First-principles data

Crystal & Space group & Functional & Result & measured \\
\hline
Al1 As1 O20 Si2 Y8 & P1, No. 1 & DFT-HSE06 & calculated E$_{g}$^dir 5.92 eV; calculated band gap including spin-orbit coupling 5.90 eV & - \\
double perovskite Ca$_{2}$LuSbO$_{6}$ & - & DFT-HSE06 & calculated E$_{g}$^dir 5.85 eV; calculated band gap including spin-orbit coupling 5.64 eV & - \\
Al1 Ga1 S3 & P321, No. 150 & DFT-HSE06 & calculated E$_{g}$^dir 2.86 eV & - \\
O11 S2 Si6 & C2, No. 5 & DFT-HSE06 & calculated E$_{g}$^dir 3.29 eV & - \\
ZnSi2N2 & P-3m1 & DFT-HSE06 & calculated E$_{g}$^dir 1.39 eV & - \\
Ba1 O5 Sr1 Tc1 & Pnma, No. 62 & DFT-HSE06 & calculated E$_{g}$^dir 1.29 eV & - \\
AgMgSeI & Pca21 & DFT-HSE06 & calculated E$_{g}$^dir 3.09 eV; calculated band gap including spin-orbit coupling 2.89 eV & - \\
Zn3Al2Sn3As8 & I-43m & DFT-HSE06 & calculated E$_{g}$^dir 0.85 eV & - \\
melilite-type Ca$_{2}$ZnGe$_{2}$O$_{7}$ & - & DFT-HSE06 & calculated E$_{g}$^dir 4.92 eV; calculated band gap including spin-orbit coupling 4.91 eV & - \\
Ba12 Hf1 O20 & I4/mmm, No. 139 & DFT-HSE06 & calculated E$_{g}$^dir 3.37 eV; calculated band gap including spin-orbit coupling 3.09 eV & - \\
Gd2 O7 Si2 & P4$_{1}$2$_{1}$2, No. 92 & DFT-HSE06 & calculated E$_{g}$^dir 6.74 eV & - \\
Cu1 O1 Te1 Y1 & P4/nmm, No. 129 & DFT-HSE06 & calculated E$_{g}$^dir 2.71 eV; calculated band gap including spin-orbit coupling 1.91 eV; ρ 6.58 g cm⁻³; energy relative to the most stable decomposition products 15 meV/atom & - \\
Al2 Ca1 Li2 Mg4 N6 & P$\bar{1}$, No. 2 & DFT-HSE06 & calculated E$_{g}$^dir 3.50 eV & - \\
Br1 Ca1 Mg1 Sb1 & P6$_{3}$mc, No. 186 & DFT-HSE06 & calculated E$_{g}$^dir 2.49 eV & - \\
SnGe2Si2 & C2/m & DFT-HSE06 & calculated E$_{g}$^dir 0.31 eV; calculated band gap including spin-orbit coupling 0.24 eV & - \\
WSeS & P-6m2 & DFT-HSE06 & calculated E$_{g}$^dir 1.19 eV; calculated band gap including spin-orbit coupling 0.88 eV & WSeS (P3m1): optical gap 1.89 eV (film, 1 layer, 4 K, reflectance contrast and photoluminescence); WSeS (alloy, P63/mmc): optical gap 1.77 eV (1 layer, micro-photoluminescence peak) \\